Within LDA, AlGa$_{3}$O$_{6}$ (R3, #146) is found to have an electron effective mass of 0.28 m_e.

Within LDA, CrTaNbC$_{3}$ (I4mm, #107) is found to have a formation energy of -0.35 eV/atom.

Within PBEsol, Y$_{3}$CdAlS$_{7}$ (P6$_{3}$, #173) (+1.5% biaxial strain in the (0001) plane, other dimensions held) is found to have an electron effective mass of 0.56 m_e.

Within PBE0, an isolated sheet of GeF$_{4}$ is found to have a calculated smallest direct gap of 7.577 eV.

SnSeS (P1, #1) (+1% biaxial strain in the (001) plane, other dimensions held) was studied in PBE+D3(BJ), where its electron effective mass equals 0.32 m_e.

BaAl$_{2}$TiO$_{6}$ (P4/mmm, #123) (on the lattice of BaAl2HfO6) was studied in PW91, where its calculated band gap equals 0.39 eV.

Within PET-OMat-S (machine-learned potential), Ni$_{2}$NCl (P$\bar{4}$m2, #115) is found to have a bulk modulus of 78 GPa.

Within PBEsol, Ag$_{2}$CO$_{3}$ (C2/m, #12) is found to have a volume of 12.6 Å³/atom. Measurements on Ag2CO3 (P21/m) find a volume of 12.57 Å³/atom (diffraction).